DFT results

| crystal | symmetry | case | method | result | lab value |
|---|---|---|---|---|---|
| CrB-type yttrium monosilicide | Cmcm | Pt atom occupying an Y lattice site, 25% Pt doping | HISS | DOS within ~0.4 eV of EF 0.390 states/eV per atom | - |
| AuAgCuIn3 | C2/m | - | HSE12s | DOS within ~0.4 eV of EF 0.290 states/eV per atom | - |
| InCu₃O₂ | Ibam | - | OFR2 | DOS within ~0.4 eV of EF 0.139 states/eV per atom | - |
| BaPd₂Al₉ | P6/mmm | neutral Pd-site vacancy, 24 atoms/cell | DFT-r2SCAN | DOS within ~0.4 eV of EF 0.312 states/eV per atom | - |
| shandite-type Co₃Sn₂S₂ | - | - | MS2 | DOS within ~0.4 eV of EF 0.574 states/eV per atom; spin polarisation of the electronic states near the Fermi level -19.74 %; largest on-site spin moment 0.826 Bohr magnetons | ordered moment 0.32 μB (rhombohedral shandite-type, kagome Co layers, single crystal, for Co, 2 K, bulk magnetization) |
| CaMgScIn | F-43m | Li substituting for Mg, 1 in 8 | DFT-PBEsol | DOS within ~0.4 eV of EF 0.682 states/eV per atom | - |
| Ga₆N₃P₂As | Pm | neutral P-site vacancy (site 1 of 2), 24 atoms/cell | DFT-r2SCAN | DOS within ~0.4 eV of EF 0.120 states/eV per atom | - |
| V3B2 | P4/mbm | Au substituting for V (12-fold site), 1 in 18 | DFT-PBEsol | DOS within ~0.4 eV of EF 0.437 states/eV per atom | - |
| Ni₄AgIn | F4̄3m | Fe atom occupying a Ni lattice site, 1 out of 16 | DFT-PBEsol | DOS within ~0.4 eV of EF 1.009 states/eV per atom; spin polarisation of the electronic states near the Fermi level -4.75 %; total magnetization of the cell 3.305 Bohr magnetons; largest on-site spin moment 2.572 Bohr magnetons | - |
| Nb₃Mo | Fm3̄m | - | AM05 | DOS within ~0.4 eV of EF 1.115 states/eV per atom | - |
| Ti₂NbMo₅ | I4/mmm | Ta atom occupying a Nb lattice site, 1 out of 4 | DFT-PBEsol | DOS within ~0.4 eV of EF 0.973 states/eV per atom | - |
| nickel diphosphide | Pnnm | - | MS1 | DOS within ~0.4 eV of EF 0.184 states/eV per atom | - |
| Cr3Si-type Ti₃Pt | - | Mo atom occupying a Pt lattice site, 1 out of 8 | r2SCAN+SOC | DOS within ~0.4 eV of EF 1.204 states/eV per atom | - |
| CaPt3P | I4mm | - | DFT-HSE06 | DOS within ~0.4 eV of EF 0.420 states/eV per atom | - |
| CuNi₃O₄ | Fmmm | - | r2SCAN-L | DOS within ~0.4 eV of EF 0.467 states/eV per atom | - |
| NiCuSn₂ | P3̄m1 | Pb atom occupying a Sn lattice site, 1 out of 18 | DFT (LDA) | DOS within ~0.4 eV of EF 0.423 states/eV per atom | - |